Computed values

Within r2SCAN+rVV10, ZnBe₂Te₃ [Cc, no. 9] is found to have a share of the equilibrium shape on its main form of face of 33 % and a sphericity of the equilibrium shape of 0.905.
In experiments on CoAsS (Pca21), the volume is 14.49 Å³/atom (diffraction). cobalt arsenic sulfide [Pmn2₁, no. 31] was studied in r2SCAN+rVV10, where its volume equals 14.6 Å³/atom.
the Nb₃Sb₂Te₅(1 0 0) surface [I-43m, no. 217] was studied in r2SCAN+rVV10, where its surface energy equals 1.30 J/m2.
Nd₁₁Ni₄In₉ [Cmmm, no. 65] was studied in r²SCAN, where its volume equals 25.7 Å³/atom.
Within r2SCANh, Ag₁₆Hg₇RuSi₈O₃₂ [P1, no. 1] is found to have a volume of 14.1 Å³/atom.
Within vdW-DF3-opt2, Bi₄As₂Se₃ [P-3m1, no. 164] is found to have a volume of 28.0 Å³/atom.
the La₂Ni(0 1 1) surface [Pnma, no. 62] (nonmagnetic calculation) was studied in PBEsol, where its work function equals 2.60 eV.
Mg2C [Fm-3m] was studied in r2SCANh, where its volume equals 13.2 Å³/atom.
Within r²SCAN, AgBe₁₅Ge₁₆P₃₂ [P-4, no. 81] is found to have a density of 3.51 g/cm³, an energy above competing phases of 21 meV/atom, a cohesive energy of 3.90 eV/atom and a states at Fermi level of 0.17 per eV per atom.
In experiments on PtGeSe (Pca21), the density is 10.57 g/cm³ (X-ray density). PtGeSe [Pca2₁, no. 29] was studied in HSE06+D3, where its calculated least direct gap equals 1.59 eV, its calculated band gap with spin-orbit coupling equals 1.09 eV, its density equals 10.88 g/cm³ and its energy above competing phases equals -204 meV/atom.
P in an interstitial position (Pᵢ) in Ba₂FeUO₆ [Fm-3m, no. 225] was studied in r2SCAN+U, where its binding energy of one added P atom equals -2.10 eV, its volume that one added P atom takes up equals 49.5 Å³ and its change of the cell's net moment with one P atom added equals -3 μB.
Within HSE06, TlAsSe₃ [R3m, no. 160] is found to have a calculated least direct gap of 1.08 eV.